Calculated properties

| compound | space group | case | experiment | functional | remark | result |
|---|---|---|---|---|---|---|
| HfVCN | P-6m2, hexagonal | - | - | r²SCAN | doubtful: two programs disagree under PBEsol | crystal density 10.26 g cm⁻³ |
| CsTl2NbSe4 | I-42m, tetragonal | - | - | r²SCAN | - | static relative permittivity 14.8 |
| IrGa | P63/mmc | - | IrGa (Pm-3m): formation enthalpy = -86.6 kJ/mol, or -0.4488 eV/atom (298 K, direct synthesis calorimetry) | GGA-PBEsol | - | E_form -0.13 eV per atom |
| CrB-type ZrPd | - | - | - | SOGGA | - | D(E) averaged from about 0.2 eV below to about 0.2 eV above E_F 0.771 states/eV per atom; average band velocity magnitude at E_F 2.519 10⁵ m/s |
| BaPdZnIn | R3m | on the lattice of BaAuZnIn | - | TM | - | D(E) averaged from about 0.2 eV below to about 0.2 eV above E_F 0.603 states/eV per atom; average band velocity magnitude at E_F 4.522 10⁵ m/s |
| CsNaZn2P2 | P-3m1, trigonal | - | - | mTASK | - | harmonic mean of the directional hole effective masses 0.256 m₀ |
| Na2Li4AcScP4 | C2/m | - | - | HSE | - | highest zone-center phonon frequency of the computed cell 474.3 cm^-1; mixing enthalpy with respect to P-3m1 NaLi2AcP2 and P-3m1 NaLi2ScP2 56.77 meV atom⁻¹ |
| Zn4S2SeTe | Cm, monoclinic | - | - | LDA | - | harmonic mean of the directional hole effective masses 0.302 m₀; G_VRH 31.15 GPa; E_Hill 81.60 GPa; ν_VRH 0.310; longitudinal wave velocity of the polycrystalline aggregate 4.690 km s⁻¹ |
| Nb6C3N | R3 | - | - | r²SCAN | - | D(E) averaged from about 0.2 eV below to about 0.2 eV above E_F 0.509 states/eV per atom |
| tetragonal KNbO3 | - | +2% uniaxial strain along [001] | - | HSE | - | theoretical minimum direct band gap 3.957 eV |
| Cd5Se4Te | I4/mmm, tetragonal | - | CdSe0.8Te0.2 (alloy, P63mc): band gap = 1.56 eV (film, optical absorption) | HSE | - | theoretical band gap E_g 0.00 eV |
| CdZnTe2 | P-4m2, tetragonal | - | - | MACE-MPA-0 (machine-learned potential) | - | E_form -0.48 eV per atom |
| Ca2PdNiZn | Imm2, orthorhombic | at 20 GPa | - | vdW-DF-cx | - | V/N 16.2 Å³/atom |
| FeIr4 | R-3m, rhombohedral | - | - | HSE03 | - | theoretical band gap E_g 0.00 eV |
| D022 NbPd3 | I4/mmm | +3.6% shear strain between [110] and [001] | - | PET-MAD-S 1.6 (machine-learned potential) | - | lowest optical-branch frequency at the BZ center (negative for an imaginary mode) 139.8 cm^-1 |
| Al2TeSe4 | I4/m, tetragonal | at 0.5 GPa | - | MS2 | - | theoretical band gap E_g 1.74 eV |
| GaAl2P3 | Imm2, orthorhombic | +2% uniaxial strain along [100] | - | PET-OMat-S+D3(BJ) (machine-learned potential) | - | V/N 20.4 Å³/atom |
| KNa4CuO2Se | P4/mmm, tetragonal | - | - | LDA | - | theoretical band gap E_g 1.63 eV |
| Sn2SeS | C2/m | - | - | PET-OMat-S (machine-learned potential) | - | E_form -0.43 eV per atom |
| CsAuMnTe2 | Cmme, orthorhombic | on the lattice of CsAuHgTe2 | - | r2SCANh | - | magnetization M 1.00 Bohr magnetons per atom |
| Rb | I4/mmm, tetragonal | - | - | WC | doubtful: it includes the strain energy of another functional's geometry | total energy with respect to the body-centered cubic phase 0.040 meV atom⁻¹ |
| Cd2NH | R-3m, rhombohedral | - | - | vdW-DF3-opt1 | - | V/N 13.4 Å³/atom |
| LiMoCl6 | R-3, rhombohedral | - | - | vdW-DF | - | D(E) averaged from about 0.2 eV below to about 0.2 eV above E_F 0.640 states/eV per atom; spin polarisation near the Fermi level 99.91 %; maximum spin magnetic moment on a single atom 0.928 μ_B |
| anti-Ruddlesden–Popper Ca4As2O | - | - | - | GW (G0W0@r2SCAN) | - | theoretical band gap E_g 2.48 eV |